Relaxed structures from a DFT study of Au on Te's site in TeO2 (P41212)

They can include metastable forms and reference structures, such as a clean host or a free molecule. Learned potentials proposed many of the starting structures, and made any amorphous part.

A periodic cell (1 Au, 32 O and 15 Te atoms, charge -2, net moment 1 μB), relaxed in HSE06:
48
Lattice="-9.6885 0 0 0 -9.6885 0 -4.8443 -4.8443 7.7035" pbc="T T T"
Au -9.121 -9.121 0.002
Te -9.556 -4.732 0.026
Te -4.692 -4.691 0.001
O -7.877 -1.2 0.441
O -3.115 -5.997 0.534
O -3.115 -1.121 0.531
O -8.161 -6.125 0.645
O -4.221 -8.385 1.355
O -8.998 -3.603 1.409
O -4.155 -3.564 1.382
O -9.16 -8.42 1.939
Te -2.571 -7.169 1.891
Te -7.44 -2.26 1.887
Te -2.545 -2.222 1.928
Te -7.597 -7.255 2.056
O -10.835 -5.636 2.412
O -6.137 -5.58 2.427
O -11.056 -10.362 2.528
O -6.129 -10.353 2.454
O -3.737 -11.454 3.313
O -8.578 -11.429 3.277
O -3.637 -6.596 3.312
O -8.432 -6.528 3.583
Te -5.019 -5.022 3.808
Te -9.867 -9.863 3.898
Te -5.006 -9.851 3.853
Te -9.833 -4.988 3.854
O -11.373 -3.587 4.123
O -6.609 -8.581 4.393
O -11.442 -8.481 4.392
O -6.586 -3.733 4.428
O -5.517 -6.212 5.177
O -10.424 -10.981 5.279
O -5.509 -10.974 5.252
O -10.481 -5.991 5.295
Te -12.099 -12.44 5.65
Te -7.105 -12.284 5.818
Te -12.015 -7.415 5.813
Te -7.066 -7.389 5.777
O -13.266 -4.314 5.767
O -13.231 -9.065 6.35
O -8.409 -8.999 6.322
O -8.447 -4.153 6.296
O -10.97 -13.005 7.061
O -10.844 -7.959 7.17
O -5.966 -7.959 7.174
O -6.045 -12.721 7.264
Te -9.577 -14.4 7.68

A periodic cell (1 Au, 32 O and 15 Te atoms, charge -3), relaxed in HSE06:
48
Lattice="-9.6885 0 0 0 -9.6885 0 -4.8443 -4.8443 7.7035" pbc="T T T"
Au -8.87 -8.819 0.028
Te -4.679 -4.631 0.043
Te -9.537 -4.718 0.098
O -7.808 -1.423 0.425
O -3.112 -5.854 0.629
O -3.154 -1.074 0.575
O -8.009 -5.897 0.749
O -4.196 -8.314 1.341
O -4.166 -3.485 1.427
O -9.083 -3.573 1.51
O -9.194 -8.178 1.929
Te -2.546 -7.134 1.867
Te -7.446 -2.337 1.948
Te -2.551 -2.167 1.963
Te -7.573 -7.163 2.092
O -10.784 -5.598 2.448
O -6.115 -10.358 2.485
O -11.083 -10.271 2.546
O -6.049 -5.529 2.487
O -8.593 -11.367 3.276
O -3.606 -6.546 3.329
O -3.719 -11.421 3.377
O -8.347 -6.434 3.661
Te -9.879 -9.767 3.901
Te -5.033 -9.843 3.903
Te -4.937 -5.022 3.877
Te -9.8 -4.928 3.891
O -11.303 -3.479 4.12
O -6.617 -8.544 4.421
O -11.426 -8.432 4.456
O -6.551 -3.726 4.53
O -5.442 -6.226 5.232
O -10.393 -10.87 5.295
O -5.552 -10.938 5.311
O -10.476 -5.923 5.327
Te -12.041 -12.381 5.681
Te -7.225 -12.259 5.831
Te -7.043 -7.356 5.821
O -13.066 -4.31 5.836
Te -12.014 -7.36 5.892
O -8.462 -4.21 6.27
O -13.216 -9.002 6.43
O -8.392 -8.949 6.356
O -10.787 -12.829 7.033
O -5.97 -7.966 7.221
O -10.772 -7.919 7.173
O -6.348 -12.6 7.39
Te -9.6 -14.345 7.691

A periodic cell (1 Au, 32 O and 15 Te atoms, charge -4, net moment 1 μB), relaxed in HSE06 with forces of up to 0.17 eV/Å left:
48
Lattice="-9.6885 0 0 0 -9.6885 0 -4.8443 -4.8443 7.7035" pbc="T T T"
Te -9.558 -4.776 0.01
Te -4.684 -4.705 0.09
O -1.64 -7.704 0.208
O -7.929 -1.308 0.411
O -3.099 -1.129 0.52
O -8.178 -6.183 0.598
O -3.232 -5.896 0.768
O -4.213 -8.43 1.356
O -9.018 -3.698 1.44
O -4.17 -3.484 1.42
Te -7.464 -2.297 1.847
O -9.028 -8.527 1.893
Te -2.55 -7.218 1.929
Te -2.53 -2.205 1.932
Te -7.609 -7.36 1.991
O -5.959 -5.553 2.253
O -10.765 -5.673 2.381
O -6.119 -10.357 2.456
O -11.091 -10.307 2.532
O -8.662 -11.424 3.194
O -3.709 -11.428 3.316
O -3.669 -6.456 3.424
O -8.346 -6.51 3.519
Te -4.994 -9.836 3.842
Te -9.762 -5.003 3.807
Te -5.024 -5.03 3.755
Te -9.822 -9.868 3.855
O -6.8 -3.745 4.085
O -11.304 -3.58 4.103
O -6.629 -8.602 4.393
O -11.412 -8.49 4.478
O -5.68 -6.155 5.137
O -10.381 -10.988 5.237
O -5.448 -10.949 5.241
O -10.43 -6.001 5.25
Te -11.993 -12.455 5.666
Te -7.017 -12.508 5.755
Te -7.112 -7.426 5.784
Te -11.984 -7.368 5.851
O -12.946 -4.402 5.961
O -8.418 -4.304 6.244
O -13.194 -9.056 6.404
O -8.36 -9.046 6.412
Au -4.849 -13.557 7.13
O -10.778 -12.881 7.068
O -5.946 -7.949 7.147
O -10.781 -7.888 7.18
Te -9.573 -14.414 7.666

A periodic cell (1 Au, 32 O and 15 Te atoms, charge -5), relaxed in HSE06:
48
Lattice="-9.6885 0 0 0 -9.6885 0 -4.8443 -4.8443 7.7035" pbc="T T T"
Te -4.692 -4.714 0.127
O -1.475 -7.518 0.331
O -7.996 -1.308 0.405
O -3.082 -1.14 0.502
O -8.178 -6.185 0.616
O -3.247 -5.852 0.809
O -4.162 -8.442 1.307
O -9.026 -3.719 1.425
O -4.193 -3.462 1.436
Te -7.498 -2.314 1.825
Te -2.461 -7.197 1.895
Te -2.524 -2.193 1.927
O -9.055 -8.505 2.018
Te -7.617 -7.359 2.018
O -5.909 -5.586 2.239
O -10.739 -5.651 2.382
O -11.102 -10.29 2.537
O -6.141 -10.344 2.454
O -8.724 -11.443 3.144
O -3.71 -11.399 3.298
O -8.303 -6.451 3.527
O -3.654 -6.367 3.497
Te -5.01 -9.825 3.831
Te -9.753 -4.964 3.816
Te -5.016 -5.033 3.773
Te -9.832 -9.895 3.886
O -6.906 -3.733 3.933
O -11.299 -3.571 4.077
O -6.66 -8.606 4.405
O -11.409 -8.499 4.488
O -5.729 -6.16 5.135
O -10.449 -11.01 5.24
O -5.429 -10.957 5.218
O -10.429 -6.023 5.215
Te -6.973 -12.581 5.664
Te -12.022 -12.512 5.674
Te -7.14 -7.42 5.797
Te -11.988 -7.347 5.833
O -12.848 -4.502 5.93
O -8.456 -4.363 6.213
O -13.203 -9.069 6.406
O -8.39 -9.038 6.438
O -10.778 -12.875 7.074
O -5.961 -7.96 7.14
Au -4.743 -13.659 7.218
O -10.799 -7.855 7.175
Te -9.584 -14.42 7.653
Te -14.411 -9.655 7.698

A periodic cell (1 Au, 32 O and 15 Te atoms, charge +1), relaxed in DD-RSH-CAM with forces of up to 0.12 eV/Å left:
48
Lattice="-9.6885 0 0 0 -9.6885 0 -4.8443 -4.8443 7.7035" pbc="T T T"
Te -9.547 -4.659 0.005
Te -4.594 -9.445 0.069
Te -4.742 -4.668 0.154
O -7.912 -0.952 0.313
O -3.121 -1.041 0.538
O -8 -5.994 0.67
O -3.124 -5.899 0.662
O -9.037 -3.415 1.276
O -4.118 -3.432 1.365
O -4.173 -8.282 1.463
O -9.029 -8.495 1.637
Te -7.538 -2.077 1.771
Te -2.579 -2.175 1.9
Te -7.554 -7.228 1.95
Te -2.591 -6.989 2.034
O -6.106 -10.374 2.394
O -11.048 -10.265 2.444
O -10.851 -5.557 2.452
O -5.867 -5.442 2.592
O -8.618 -11.273 3.182
O -3.671 -11.339 3.304
O -8.484 -6.614 3.423
O -3.552 -6.277 3.516
Te -5.06 -9.871 3.834
Te -9.893 -9.751 3.755
Te -9.797 -5.03 3.882
Te -5.084 -5.283 4.205
O -11.283 -3.626 4.241
O -6.787 -8.853 4.437
O -11.455 -8.503 4.387
O -6.405 -3.907 4.574
O -5.427 -11.092 5.176
O -10.426 -10.912 5.176
O -5.614 -6.624 5.261
O -10.407 -6.075 5.266
O -3.985 -4.54 5.502
Te -11.792 -12.169 5.589
Te -6.908 -12.313 5.85
Te -7.297 -7.713 5.807
Te -11.959 -7.443 5.818
O -8.552 -9.182 6.346
O -13.273 -8.994 6.318
O -8.29 -13.712 6.436
O -10.902 -12.847 7.044
O -6.185 -8.2 7.207
O -10.841 -7.997 7.181
O -5.763 -12.693 7.255
Au -14.028 -14.033 7.533

A periodic cell (1 Au, 32 O and 15 Te atoms, net moment 1 μB), relaxed in DD-RSH-CAM with forces of up to 0.16 eV/Å left:
48
Lattice="-9.6885 0 0 0 -9.6885 0 -4.8443 -4.8443 7.7035" pbc="T T T"
Te -4.634 -9.465 0.034
Te -9.522 -4.67 0
Te -4.7 -4.667 0.084
O -7.889 -0.964 0.35
O -3.159 -1.092 0.548
O -3.131 -5.927 0.639
O -8.079 -6.057 0.697
O -8.982 -3.452 1.288
O -4.189 -8.314 1.421
O -4.157 -3.49 1.396
O -9.054 -8.564 1.78
Te -7.495 -2.096 1.779
Te -2.596 -2.202 1.913
Te -2.584 -7.048 1.995
Te -7.505 -7.172 2.05
O -6.108 -10.364 2.435
O -11.055 -10.31 2.443
O -10.856 -5.581 2.44
O -6.09 -5.695 2.62
O -8.605 -11.297 3.174
O -3.682 -11.372 3.324
O -8.534 -6.623 3.493
O -3.577 -6.44 3.455
Te -9.852 -9.755 3.702
Te -5.04 -9.848 3.852
Te -9.814 -5.025 3.865
Te -5.036 -5.137 4.107
O -11.331 -3.626 4.191
O -11.421 -8.465 4.349
O -6.698 -8.715 4.411
O -6.484 -3.799 4.518
O -10.449 -10.929 5.141
O -5.463 -11.02 5.216
O -5.616 -6.426 5.257
O -10.447 -6.023 5.279
Te -11.823 -12.186 5.565
O -3.975 -4.473 5.624
Te -7.186 -7.572 5.796
Te -11.951 -7.433 5.785
Te -6.927 -12.31 5.884
O -13.221 -9.037 6.323
O -8.456 -9.117 6.35
O -8.302 -4.067 6.42
O -10.899 -12.904 6.989
O -10.809 -7.987 7.136
O -6.077 -8.106 7.179
O -5.783 -12.709 7.287
Au -14.025 -14.034 7.611

A periodic cell (1 Au, 32 O and 15 Te atoms, charge -1), relaxed in DD-RSH-CAM with forces of up to 0.12 eV/Å left:
48
Lattice="-9.6885 0 0 0 -9.6885 0 -4.8443 -4.8443 7.7035" pbc="T T T"
Au -9.11 -9.11 0.001
Te -4.659 -4.659 0
Te -9.527 -4.649 0.017
O -7.863 -0.911 0.447
O -3.121 -5.974 0.576
O -3.113 -1.103 0.556
O -8.186 -6.088 0.704
O -8.95 -3.465 1.319
O -4.205 -8.36 1.353
O -4.154 -3.53 1.362
Te -7.469 -2.081 1.843
O -9.165 -8.487 1.881
Te -2.597 -7.137 1.918
Te -2.572 -2.211 1.929
Te -7.601 -7.212 2.063
O -10.883 -5.637 2.434
O -11.067 -10.374 2.512
O -6.125 -10.318 2.478
O -6.184 -5.63 2.513
O -8.577 -11.344 3.238
O -3.745 -11.419 3.289
O -3.663 -6.611 3.323
O -8.521 -6.575 3.544
Te -5.019 -5.07 3.835
Te -9.915 -9.863 3.869
Te -4.993 -9.837 3.852
Te -9.873 -5.029 3.852
O -11.42 -3.677 4.16
O -6.574 -8.589 4.415
O -11.456 -8.507 4.382
O -6.5 -3.732 4.467
O -10.475 -11.028 5.192
O -5.473 -10.969 5.226
O -5.53 -6.223 5.192
O -10.481 -6.039 5.27
Te -12.055 -12.446 5.641
Te -11.982 -7.441 5.787
Te -7.055 -7.417 5.775
O -13.332 -4.32 5.824
Te -6.927 -12.311 5.861
O -8.375 -8.998 6.342
O -13.205 -9.05 6.351
O -8.31 -4.106 6.386
O -10.933 -13.03 7
O -10.82 -7.965 7.129
O -5.947 -7.957 7.148
O -5.756 -12.707 7.256
Te -9.493 -14.371 7.688

A periodic cell (1 Au, 32 O and 15 Te atoms, charge -2, net moment 1 μB), relaxed in DD-RSH-CAM with forces of up to 0.15 eV/Å left:
48
Lattice="-9.6885 0 0 0 -9.6885 0 -4.8443 -4.8443 7.7035" pbc="T T T"
Au -9.123 -9.123 0.001
Te -9.529 -4.711 0.027
Te -4.665 -4.664 0.001
O -7.878 -1.194 0.467
O -3.121 -5.965 0.565
O -3.123 -1.089 0.56
O -8.18 -6.097 0.688
O -4.213 -8.355 1.321
O -8.99 -3.581 1.385
O -4.141 -3.534 1.356
O -9.155 -8.396 1.927
Te -2.595 -7.142 1.893
Te -7.46 -2.247 1.893
Te -2.569 -2.196 1.927
Te -7.631 -7.241 2.064
O -10.859 -5.649 2.437
O -11.076 -10.369 2.548
O -6.155 -10.369 2.483
O -6.151 -5.584 2.464
O -8.612 -11.408 3.24
O -3.755 -11.436 3.284
O -3.659 -6.59 3.292
O -8.454 -6.52 3.571
Te -5.037 -5.043 3.813
Te -9.888 -9.881 3.893
Te -5.03 -9.875 3.853
Te -9.855 -5.011 3.853
O -11.365 -3.61 4.135
O -6.591 -8.6 4.422
O -11.435 -8.504 4.413
O -6.564 -3.768 4.465
O -10.428 -10.996 5.241
O -5.525 -11 5.222
O -5.525 -6.232 5.157
O -10.494 -6.015 5.269
Te -12.086 -12.474 5.642
Te -7.091 -12.304 5.812
Te -11.987 -7.439 5.811
Te -7.04 -7.412 5.778
O -13.241 -4.31 5.778
O -8.379 -8.985 6.348
O -8.426 -4.145 6.32
O -13.2 -9.057 6.384
O -10.942 -13.024 7.018
O -10.811 -7.965 7.14
O -5.934 -7.967 7.145
O -6.039 -12.722 7.238
Te -9.557 -14.374 7.679

A periodic cell (1 Au, 32 O and 15 Te atoms, charge -3), relaxed in DD-RSH-CAM with forces of up to 0.15 eV/Å left:
48
Lattice="-9.6885 0 0 0 -9.6885 0 -4.8443 -4.8443 7.7035" pbc="T T T"
Au -8.879 -8.827 0.028
Te -4.654 -4.606 0.042
Te -9.506 -4.701 0.095
O -7.784 -1.434 0.44
O -3.167 -1.042 0.608
O -3.115 -5.829 0.656
O -8.029 -5.879 0.788
O -4.181 -8.276 1.306
O -4.153 -3.461 1.399
O -9.076 -3.561 1.488
O -9.189 -8.153 1.924
Te -2.564 -7.1 1.873
Te -7.469 -2.332 1.959
Te -2.577 -2.142 1.963
Te -7.606 -7.144 2.104
O -6.146 -10.379 2.516
O -10.801 -5.6 2.472
O -6.056 -5.534 2.519
O -11.112 -10.28 2.574
O -8.635 -11.345 3.237
O -3.742 -11.41 3.349
O -3.622 -6.539 3.309
O -8.367 -6.422 3.65
Te -5.058 -9.869 3.903
Te -9.898 -9.782 3.893
Te -4.951 -5.041 3.885
Te -9.816 -4.945 3.89
O -11.292 -3.498 4.134
O -6.605 -8.567 4.448
O -11.416 -8.446 4.475
O -6.528 -3.769 4.569
O -5.451 -6.256 5.204
O -5.572 -10.967 5.281
O -10.396 -10.877 5.264
O -10.481 -5.938 5.302
Te -12.024 -12.41 5.671
Te -7.22 -12.283 5.821
Te -7.017 -7.382 5.821
O -13.042 -4.303 5.842
Te -11.98 -7.377 5.888
O -8.452 -4.204 6.292
O -8.365 -8.937 6.382
O -13.178 -8.988 6.465
O -10.77 -12.849 6.994
O -10.742 -7.921 7.144
O -5.937 -7.978 7.189
O -6.36 -12.576 7.372
Te -9.583 -14.315 7.694

A periodic cell (1 Au, 32 O and 15 Te atoms, charge -4, net moment 1 μB), relaxed in DD-RSH-CAM:
48
Lattice="-9.6885 0 0 0 -9.6885 0 -4.8443 -4.8443 7.7035" pbc="T T T"
Te -9.532 -4.749 0.009
Te -4.656 -4.676 0.098
O -1.719 -7.708 0.237
O -7.907 -1.318 0.417
O -8.192 -6.163 0.606
O -3.09 -1.086 0.555
O -3.251 -5.851 0.817
O -4.217 -8.392 1.329
O -9.001 -3.684 1.424
O -4.159 -3.444 1.394
O -9.018 -8.503 1.833
Te -2.588 -7.204 1.919
Te -7.471 -2.291 1.851
Te -2.55 -2.179 1.934
Te -7.637 -7.332 1.977
O -5.975 -5.52 2.262
O -10.78 -5.678 2.385
O -6.137 -10.38 2.474
O -11.085 -10.332 2.549
O -8.665 -11.41 3.165
O -3.716 -11.396 3.294
O -3.711 -6.439 3.398
O -8.371 -6.496 3.484
Te -5.021 -9.858 3.842
Te -5.042 -5.05 3.758
Te -9.788 -5.028 3.796
Te -9.827 -9.897 3.851
O -6.802 -3.779 4.134
O -11.313 -3.622 4.129
O -6.629 -8.623 4.41
O -11.387 -8.532 4.51
O -5.701 -6.186 5.101
O -10.354 -11.012 5.206
O -5.455 -10.966 5.222
O -10.434 -6.031 5.217
Te -11.975 -12.488 5.67
Te -7.024 -12.541 5.766
Te -11.948 -7.4 5.849
Te -7.09 -7.449 5.778
O -12.95 -4.363 6.015
O -8.387 -4.308 6.266
O -13.161 -9.043 6.439
O -8.33 -9.035 6.445
O -10.732 -12.909 7.017
O -5.913 -7.947 7.111
Au -4.881 -13.555 7.174
O -10.746 -7.883 7.157
Te -9.542 -14.393 7.669

A periodic cell (1 Au, 32 O and 15 Te atoms, charge -5), relaxed in DD-RSH-CAM with forces of up to 0.14 eV/Å left:
48
Lattice="-9.6885 0 0 0 -9.6885 0 -4.8443 -4.8443 7.7035" pbc="T T T"
Te -4.722 -4.681 0.14
O -1.927 -7.556 0.157
O -8.025 -1.393 0.401
O -8.27 -6.185 0.538
O -3.183 -1.144 0.621
O -3.349 -5.697 1.032
O -4.158 -8.452 1.423
O -9.027 -3.715 1.419
O -4.341 -3.38 1.421
O -9.23 -8.499 1.785
Te -7.514 -2.321 1.826
Te -7.783 -7.407 1.872
Te -2.622 -7.208 1.889
Te -2.683 -2.225 2.009
O -5.993 -5.671 2.17
O -10.822 -5.537 2.408
O -11.143 -10.381 2.545
O -6.174 -10.407 2.474
O -8.694 -11.385 3.134
O -3.784 -11.378 3.381
O -3.776 -6.615 3.424
O -8.431 -6.506 3.389
Te -9.827 -9.824 3.719
Te -5.136 -5.157 3.708
Te -9.771 -5.005 3.794
Te -5.098 -9.814 3.855
O -6.774 -3.974 4.059
O -11.295 -3.564 4.289
O -6.79 -8.676 4.388
O -11.435 -8.542 4.488
O -5.776 -6.328 5.032
O -10.246 -10.887 5.157
O -10.417 -6.065 5.175
O -5.475 -10.83 5.304
Te -6.878 -12.751 5.832
Te -11.624 -12.281 5.849
Te -7.193 -7.492 5.769
Te -11.974 -7.377 5.803
O -8.167 -4.554 6.311
O -13.213 -8.989 6.442
Au -4.611 -13.667 6.47
O -8.344 -9.06 6.524
O -12.245 -13.788 6.788
O -10.059 -12.588 6.899
O -10.785 -7.862 7.115
O -5.98 -7.944 7.096
Te -9.483 -14.324 7.645
Te -14.458 -9.573 7.676

A periodic cell (32 O and 16 Te atoms), relaxed in HSE06 with forces of up to 0.17 eV/Å left:
48
Lattice="-9.6885 0 0 0 -9.6885 0 -4.8443 -4.8443 7.7035" pbc="T T T"
Te -9.512 -9.53 0.03
Te -4.67 -9.532 0.015
Te -9.51 -4.677 0.001
Te -4.665 -4.682 0.01
O -7.925 -5.986 0.505
O -3.089 -5.992 0.507
O -7.94 -1.144 0.517
O -3.094 -1.149 0.521
O -8.973 -8.399 1.409
O -4.141 -8.4 1.407
O -8.974 -3.554 1.398
O -4.127 -3.566 1.416
Te -7.383 -7.085 1.917
Te -2.55 -7.108 1.914
Te -7.395 -2.265 1.918
Te -2.557 -2.264 1.922
O -10.91 -10.377 2.434
O -6.075 -10.376 2.433
O -10.91 -5.535 2.425
O -6.073 -5.5 2.421
O -8.49 -11.429 3.334
O -3.65 -11.419 3.341
O -8.481 -6.555 3.333
O -3.647 -6.57 3.324
Te -9.825 -9.859 3.866
Te -4.989 -9.853 3.862
Te -9.828 -5.004 3.857
Te -4.983 -4.999 3.863
O -11.417 -8.573 4.38
O -6.599 -8.596 4.382
O -11.442 -3.748 4.383
O -6.575 -3.747 4.407
O -10.344 -11.005 5.247
O -10.326 -6.153 5.242
O -5.498 -6.188 5.204
O -5.488 -10.999 5.254
Te -11.956 -12.294 5.775
Te -7.099 -12.277 5.785
Te -11.932 -7.431 5.767
Te -7.1 -7.438 5.767
O -13.264 -8.981 6.285
O -8.42 -8.997 6.294
O -13.282 -4.146 6.293
O -8.424 -4.141 6.301
O -10.861 -12.829 7.197
O -6.014 -12.806 7.209
O -10.84 -7.963 7.193
O -6 -7.971 7.184

A periodic cell (32 O and 16 Te atoms), relaxed in DD-RSH-CAM with forces of up to 0.14 eV/Å left:
48
Lattice="-9.6885 0 0 0 -9.6885 0 -4.8443 -4.8443 7.7035" pbc="T T T"
Te -9.484 -9.52 0.029
Te -4.645 -9.524 0.016
Te -9.488 -4.672 0.01
Te -4.636 -4.675 0.005
O -7.949 -5.981 0.549
O -3.092 -5.985 0.525
O -3.101 -1.136 0.549
O -7.947 -1.123 0.559
O -8.966 -8.396 1.4
O -4.116 -8.4 1.384
O -8.96 -3.551 1.384
O -4.11 -3.564 1.386
Te -7.413 -7.086 1.932
Te -2.578 -7.092 1.916
Te -7.42 -2.255 1.924
Te -2.572 -2.26 1.92
O -10.931 -10.404 2.458
O -6.091 -10.409 2.463
O -10.944 -5.553 2.462
O -6.104 -5.54 2.461
O -8.511 -11.437 3.321
O -3.667 -11.435 3.313
O -8.514 -6.574 3.322
O -3.686 -6.566 3.29
Te -9.843 -9.895 3.863
Te -4.998 -9.899 3.862
Te -9.853 -5.048 3.863
Te -5.003 -5.041 3.86
O -11.403 -8.617 4.409
O -6.556 -8.627 4.416
O -11.414 -3.782 4.42
O -6.556 -3.799 4.438
O -5.497 -11.051 5.216
O -10.348 -11.036 5.221
O -10.349 -6.198 5.222
O -5.481 -6.211 5.209
Te -11.919 -12.328 5.784
Te -7.064 -12.328 5.789
Te -11.906 -7.479 5.776
Te -7.053 -7.472 5.771
O -13.227 -9.002 6.322
O -8.387 -8.982 6.323
O -8.391 -4.152 6.327
O -13.241 -4.147 6.33
O -10.816 -12.843 7.174
O -5.973 -12.831 7.191
O -10.812 -7.995 7.175
O -5.955 -7.989 7.172

A periodic cell (1 Au, 32 O and 15 Te atoms, net moment 1 μB), relaxed in HSE06 with forces of up to 0.23 eV/Å left:
48
Lattice="-9.6885 0 0 0 -9.6885 0 -4.8443 -4.8443 7.7035" pbc="T T T"
Te -4.658 -9.5 0.035
Te -4.724 -4.692 0.081
O -7.895 -0.984 0.339
O -3.151 -1.129 0.524
O -3.11 -5.96 0.593
O -8.064 -6.08 0.658
O -8.996 -3.481 1.324
O -4.191 -8.343 1.444
O -4.172 -3.527 1.429
O -9.059 -8.585 1.806
Te -7.473 -2.129 1.792
Te -2.575 -2.236 1.919
Te -7.468 -7.182 2.038
Te -2.558 -7.078 1.98
O -6.079 -10.352 2.406
O -11.033 -10.318 2.431
O -10.832 -5.568 2.417
O -6.069 -5.656 2.555
O -8.567 -11.329 3.229
O -3.666 -11.39 3.352
O -8.497 -6.615 3.504
O -3.56 -6.45 3.453
Te -9.828 -9.744 3.712
Te -5.019 -9.829 3.853
Te -9.793 -4.996 3.864
Te -5.023 -5.106 4.078
O -11.339 -3.603 4.187
O -11.429 -8.447 4.33
O -6.717 -8.699 4.383
O -6.512 -3.772 4.471
O -5.457 -10.997 5.245
O -10.441 -10.914 5.192
O -5.608 -6.407 5.25
O -10.423 -6.004 5.299
Te -11.853 -12.164 5.588
O -3.951 -4.433 5.636
Te -7.209 -7.54 5.79
Te -11.972 -7.407 5.785
Te -6.957 -12.295 5.879
O -8.483 -9.116 6.324
O -13.246 -9.037 6.294
O -8.334 -4.087 6.385
O -10.934 -12.897 7.037
O -6.104 -8.088 7.202
O -10.844 -7.963 7.177
O -5.813 -12.709 7.314
Au -14.04 -14.042 7.618
Te -14.391 -9.533 7.701
